Computed values

La₄Ni₃Au (Pmm2), Au-197 Moessbauer spectrometry
functional: DFT (r2SCAN)
quadrupole splitting (QS) at the Au site: 2.61 mm/s
Au-site V_zz: 24.1 ×10²¹ V/m²
quadrupole asymmetry parameter for gold: 0.37

Hf₂Mn₂Al (P4/mbm)
functional: r2SCAN + SOC
hafnium orbital moment m_orb for S ∥ c: -0.029 Bohr magnetons
manganese orbital moment m_orb for S ∥ c: -0.008 Bohr magnetons
aluminum orbital moment m_orb for S ∥ c: -0.010 Bohr magnetons
hafnium orbital moment m_orb for S ∥ a: -0.023 Bohr magnetons
aluminum orbital moment m_orb for S ∥ a: -0.003 Bohr magnetons

Li₈Nb₂O₉ (P-1), point defect Nb_Li, 2i Wyckoff site with reduced coordinates (0.29, 0.63, 0.05)
functional: r2SCAN with HSE06 band edges
remark: further charges may be stable
(1-/2-) charge transition level above the VBM: 4.86 eV
(1-/2-) charge transition level below the CBM: 0.08 eV

Y₄C₂P (Cmcm)
functional: DFT (r2SCAN)
mean atomic volume: 19.9 Å^3/atom

manganese ditelluride (Pnnm)
functional: r2SCAN + SOC
magneto-crystalline anisotropy energy density K_MCA: 0.053 MJ/m³
magneto-crystalline anisotropy energy E_MCA: 0.028 meV per magnetic atom

SbSeS glass (atomic ratio Sb:Se:S = 37:51:12)
functional: r2SCAN with HSE06's shift
computed Tauc-plot optical bandgap: 1.525 eV
refractive index at 1550 nm: 3.041

Eu₅Re₂O₁₂ (C2/m)
functional: DFT (r2SCAN)
average atomic basin volume of europium from Bader analysis: 16.2 Å3
average atomic basin volume of rhenium from Bader analysis: 9.9 Å3
average atomic basin volume of oxygen from Bader analysis: 14.1 Å3

Ba₃SrN₂F₂ (Cm)
functional: DFT (r2SCAN)
rms displacement of N along the a axis at 298 K: 0.128 angstrom
rms displacement of N along the b axis at 298 K: 0.111 angstrom
rms thermal displacement of N atoms parallel to c at 298 K: 0.115 angstrom
rms displacement of F along the a axis at 298 K: 0.133 angstrom
rms displacement of F along the b axis at 298 K: 0.155 angstrom
rms thermal displacement of F atoms parallel to c at 298 K: 0.150 angstrom

CaIrTeO₆ (P-31c)
functional: DFT (r2SCAN)
Ir NQCC (absolute value): 582 MHz
highest Ir NQR frequency: 292 MHz

La₂IrPt₃Sn₄ (P-4m2), Ir-193 Moessbauer spectrometry
functional: DFT (r2SCAN)
quadrupole splitting (QS) at the Ir site: -1.83 mm/s
Ir-site V_zz: -11.9 ×10²¹ V/m²
quadrupole asymmetry parameter for iridium: 0.00

YCr2O6 (P-31m)
functional: hybrid DFT (HSE06)
size of the largest magnetic moment inside any chromium atomic sphere: 1.71 Bohr magnetons

Ta₁₀W (C2/m)
functional: DFT (r2SCAN)
colour coordinate C* (CIELAB): 5

Hf₆CrTe₂ (P-62m)
functional: r2SCAN + SOC
magneto-crystalline anisotropy energy density K_MCA: 0.63 MJ/m³
magneto-crystalline anisotropy energy E_MCA: 0.74 meV per magnetic atom

Li₃TlTiS₄ (P-43m), point defect Mg_Li
functional: r2SCAN+rVV10 with HSE06 band edges
remark: further charges may be stable
acceptor ionization energy (0/1-): 3.27 eV
(0/1-) charge transition level below the CBM: 0.33 eV

Mg₈NiPt₂ (C2/m)
functional: DFT (r2SCAN)
Pt-site V_zz: 7.31 ×10²¹ V/m²
quadrupole asymmetry parameter for platinum: 0.36

Ca₅Al (Pnma)
functional: DFT (r2SCAN)
Al-site V_zz: 0.87 ×10²¹ V/m²
quadrupole asymmetry parameter for aluminum: 0.84
Al NQCC (absolute value): 3.09 MHz
highest Al NQR frequency: 0.839 MHz

Li₄SnOsO₆ (C2)
functional: r2SCAN shifted to the HSE06 gap
refractive index n (λ → ∞): 2.24
high-frequency dielectric constant: 5.07
refractive index at 589 nm: 2.11
birefringence in the long-wavelength limit: 0.528
double refraction for 589 nm light: 0.937
optical absorption edge at 1 μm⁻¹ (direct transitions only): 1.84 eV

NiPt₂O₆ (P-31m)
functional: DFT (r2SCAN)
T_C: 117 K
T_MF: 145 K
T_CW: 145 K
width of the magnon spectrum: 33 meV

HfFeIr (Imma)
functional: r2SCAN + SOC
hafnium orbital moment m_orb for S ∥ a: -0.050 Bohr magnetons
iridium orbital moment m_orb for S ∥ a: 0.044 Bohr magnetons
hafnium orbital moment m_orb for S ∥ c: -0.040 Bohr magnetons
iridium orbital moment m_orb for S ∥ c: 0.051 Bohr magnetons

SmVO₃ (P2₁/c)
functional: r2SCAN+U
Pugh ratio (K/G): 2.15
longitudinal wave speed c_L: 6.68 km s⁻¹
speed of sound (transverse waves): 3.58 km s⁻¹
mean sound velocity v_m: 4.00 km s⁻¹
Debye characteristic temperature: 525 K
minimum lattice thermal conductivity κ_min: 1.5 W m⁻¹ K⁻¹

LaRu₂IrB₂ (Cmmm)
functional: DFT (r2SCAN)
Ir NQCC (absolute value): 396 MHz
highest Ir NQR frequency: 198 MHz
Ru-site V_zz: 6.65 ×10²¹ V/m²
Ru NQCC (absolute value): 74.0 MHz
highest Ru NQR frequency: 21.6 MHz

PdAu4Zn3 (I4/mmm), 197Au Mössbauer spectrum
functional: DFT (r2SCAN)
quadrupole splitting (QS) at the Au site: -0.87 mm/s
Au-site V_zz: -8.15 ×10²¹ V/m²
quadrupole asymmetry parameter for gold: 0.17

CsIOF₄ (Pnma)
functional: DFT (r2SCAN)
rms displacement of I along the b axis at 298 K: 0.161 angstrom

ZrNi₅ (Cmmm)
functional: DFT (r2SCAN)
T_C: 101 K
T_MF: 138 K
T_CW: 138 K
width of the magnon spectrum: 239 meV

MgGeP₂(001) (I-42d) on top of MgGeAs₂(001) (I-42d), coincidence cell 4
functional: hybrid DFT (HSE06)
remark: not checked against measurements
conduction-band edge of the film above that of the substrate: 0.04 eV

ordered Mg₂Ge₀.₅Si₀.₅ (P4/mmm)
functional: DFT (r2SCAN)
hole-polaron mass m_pol: 0.39 m₀

iridium triantimonide (Im-3)
functional: revTPSS
mean atomic volume: 25.0 Å^3/atom
expt.: volume = 24.76 Å³/atom (diffraction)

Ba₃W₂O₉ (R-3c), point defect V_O, Wyckoff position 18e (0.85, 0, 0.25), at the chemical potential limit most favorable to the defect
functional: r2SCAN with HSE06 band edges
remark: further charges may be stable
defect formation energy E^f for a mid-gap Fermi level: -0.23 eV

BaCaAg (Pmm2)
functional: DFT (r2SCAN)
Ag-site V_zz: -4.05 ×10²¹ V/m²
quadrupole asymmetry parameter for silver: 0.59

VWNiIr (Pmmm)
functional: DFT (r2SCAN)
W-site V_zz: -5.89 ×10²¹ V/m²
quadrupole asymmetry parameter for tungsten: 0.78

GdNb₂O₆ (P-1)
functional: DFT (r2SCAN)
effective mass m_n* for electrons 22° away from [10−1]: 5.8 m₀
electron effective mass m_e* at 19° from a: 8.3 m₀
electron effective mass at 25° from the normal to the ac plane: 10 m₀

Ge$_{3}$TeSe$_{2}$ (P3m1, #156), terbium incorporated on the germanium sublattice, at (0, 0, 0), Wyckoff 1a
functional: hybrid DFT (HSE06)
remark: further charges may be stable; 4f levels left out
(1+/1-) charge transition level above the VBM: 0.62 eV
(1+/1-) charge transition level below the CBM: 0.07 eV